First-principles data

BeCdSnPbAs4 (space group I-4); PBEsol; volume: 25.3 Å³ per atom
CdHg5Te6 (space group P1), Cu substituting for Hg (site 3 of 5), 1 in 10; HSE06 (remark: doubtful: it includes the strain energy of another functional's geometry); substitution energy: 0.60 eV
SrGa2Te4 (space group Cccm); optB88-vdW; calculated widest gap near the Fermi level: 0.619 eV; calculated gap between filled and empty levels: 0.619 eV; vs observed: SrGa2Te4 (I4/mcm): band gap 0.93 eV (powder, 295 K, diffuse reflectance)
Zr2NiCu3Si4 (space group P-4m2), Pd substituting for Cu (site 1 of 3), 1 in 12; r²SCAN+SOC; density of states within about 0.4 eV of the Fermi level: 0.268 states/eV per atom
In2Al3P5 (space group I-4m2); r²SCAN; lattice constant a: 3.988 Å; lattice constant c: 28.30 Å
barium titanium sulfide BaTiS4 (space group C2/c), (001) surface, 11.1 Å thick; HISS; electron affinity: 3.49 eV
Cd4ZnS4Se (space group R3m), (11-20) surface, 4.1 Å thick; HSE06; surface energy: 0.31 J/m²
potassium silver fluoride K3Ag2F7 (space group Ccce); SevenNet-0 (machine-learned potential); formation energy: -1.98 eV per atom
L12 AuCu3 (space group Pm-3m), Ir-on-Cu substitution (Ir_Cu), on 1 of 24 sublattice sites; PBEsol (remark: doubtful); substitution energy: 0.73 eV
Ba2SH2 (space group P-3m1); HSE06; calculated band gap: 3.08 eV
Sc3CoCu2 intermetallic (space group P4/mmm); PBEsol; volume: 15.9 Å³ per atom
Cd4S3Se (space group Pmn21), (110) surface, 10.9 Å film; PBEsol; calculated smallest direct gap: 1.559 eV